Simulation summary

Compound  Symmetry  System  expt.  Theory  Remark  Result
La2CoCuO6  R-3  (11-20) surface, 5.5 Å film  -  SevenNet-l3i5 (machine-learned potential)  -  E_surf 0.5 J/m2
Ta3NbP4  #25  neutral vacancy on the P sublattice (site 2 of 4), 32-atom cell  -  DFT (r2SCAN)  -  D(E) averaged from about 0.4 eV below to about 0.4 eV above EF 0.273 states/eV per atom
LiCu2TaSe2S2  #3  -  -  hybrid DFT (HSE06)  doubtful  orientationally averaged effective hole mass (harmonic average) 0.823 m0
YCo2P2(1 0 0) surface  #129  3.9 Å film  -  DFT (PBEsol)  -  E_surf 1.6 J/m2
CrNiGe  #63  neutral vacancy on the Ni sublattice, 24-atom cell, from the pure elements  -  PET-OMat-S (machine-learned potential)  -  E_form 1.0 eV
Ir5Co3  #65  neutral Co antisite on the Ir site (site 1 of 3), 32-atom cell  -  PBEsol+DMFT  -  long-time d-shell moment in the paramagnet (maximum over sites) 0.764 Bohr magnetons; largest unscreened (instantaneous) d-shell local moment 1.633 Bohr magnetons
SrSn2Te3  Immm  (100) surface, 9.1 Å film  -  BLYP  -  ionisation energy 4.0 eV
CaYNi2As2  #164  substitutional Sb on the As site, 12.5% Sb  -  DFT (PBEsol)  -  D(E) averaged from about 0.4 eV below to about 0.4 eV above EF 0.558 states/eV per atom
Au3Zn  #187  -  Au3Zn (Cmce): volume 16.26 Å³/atom (diffraction)  DFT (r2SCAN)  -  atomic volume 17 Å³ per atom
NbW3S6Se2  Imm2  V substituting for W (next to 6 S), 1 in 6  -  vdW-DF3-opt2  doubtful: it includes the strain energy of another functional's geometry  substitution energy -0.1 eV
Al3P2As  P-4m2  Pb substituting for Al (site 4 of 4), 1 in 24  -  HISS  doubtful  net μ_spin per cell 0.500 Bohr magnetons; maximum site-projected spin moment 0.065 Bohr magnetons
Hf5ZrO2  #5  -  -  MACE-MPA-0 (machine-learned potential)  -  atomic volume 17 Å³ per atom
MgCdSSe  P4/mmm  Au substituting for Mg, 1 in 8  -  MACE-MPA-0 (machine-learned potential)  -  substitution energy 3.0 eV
TaCoCuAl  F-43m  (110) surface, 6.3 Å film  -  DFT (PBEsol)  -  computed Eg 0.0 eV
HfZrCN  P3m1  neutral Hf vacancy (next to 3 C and 3 N), 32-atom cell, from the pure elements  -  LAK  doubtful: it includes the strain energy of another functional's geometry  E_form 6.3 eV
YFeF6(0 0 1) surface  #225  4.1 Å film  -  hybrid DFT (HSE06)  -  CBM depth below vacuum 4.2 eV
silica  -  (10-11) surface slab, about 14 Å thick  -  N12  -  computed Eg 2.4 eV
lithium manganese(III) oxide  #70  substitutional Cd on the Li site, 1 in 8  -  DFT (PBEsol)  -  net μ_spin per cell 1 Bohr magnetons; maximum site-projected spin moment 3.476 Bohr magnetons
Mo2Pt4Ni3  #12  -  -  DFT (PBEsol)  -  ΔEf -0.3 eV/atom
Cu4Sn3Bi  #25  -  -  MACE-MPA-0 (machine-learned potential)  -  GH 21.78 GPa; polycrystalline Young's modulus (Hill) 58.87 GPa; Poisson's ratio from the Hill-averaged bulk and shear moduli 0.351; polycrystalline longitudinal elastic wave velocity vl 3.345 km/s; transverse elastic wave velocity in the polycrystal 1.601 km/s; elastic Debye temperature θD 197.4 K
MgTiN2  R-3m  (11-20) surface, 13.5 Å film  -  r²SCAN+D3(BJ)-ATM  -  E_surf 2.8 J/m2
wurtzite gallium arsenide  #186  -  GaAs (zincblende, F-43m): band gap 1.4 eV  WC  -  computed largest Eg near the Fermi energy 0.418 eV; computed occupied-unoccupied gap 0.418 eV
magnesium acetylide  #136  substitutional Ba on the Mg site, 1 in 8  -  DFT (PBEsol)  -  substitution energy 1.0 eV
bromargyrite (silver bromide)  -  (0 0 1) face, 14.2 Å film  AgBr (Fm-3m): electron affinity 3.5 eV  DFT (PBEsol)  -  CBM depth below vacuum 4.6 eV
La2MoO6  #142  substitutional Cu on the Mo site, 1 in 4  -  BEEF-vdW  doubtful: it includes the strain energy of another functional's geometry  substitution energy 11.1 eV
Sr2AuN  #166  -  -  PET-OMAD-S (machine-learned potential)  -  bulk modulus B0 48 GPa
SrYAgSe3  #63  substitutional P on the Se site (5-fold site), 1 in 18  -  hybrid DFT (HSE06)  -  substitution energy 2.9 eV
BaSn2O3  #29  substitutional As on the O site (site 2 of 3), 1 in 12  -  DFT (r2SCAN)  -  substitution energy 4.3 eV
Cu2SiSe3(0 1 0) surface  #44  11.5 Å film  -  HISS  -  CBM depth below vacuum 4.3 eV
LaPt4Zn2Al  #166  -  -  optPBE-vdW  -  D(E) averaged from about 0.4 eV below to about 0.4 eV above EF 0.432 states/eV per atom
AgCuAl3(1 1 0) surface  #107  4.0 Å film  -  hybrid DFT (HSE06)  doubtful  D(E) averaged from about 0.2 eV below to about 0.2 eV above EF 0.349 states/eV per atom
HfWC  #157  neutral vacancy on the C sublattice (site 2 of 2), 27-atom cell  -  DFT (PBEsol)  -  D(E) averaged from about 0.4 eV below to about 0.4 eV above EF 0.551 states/eV per atom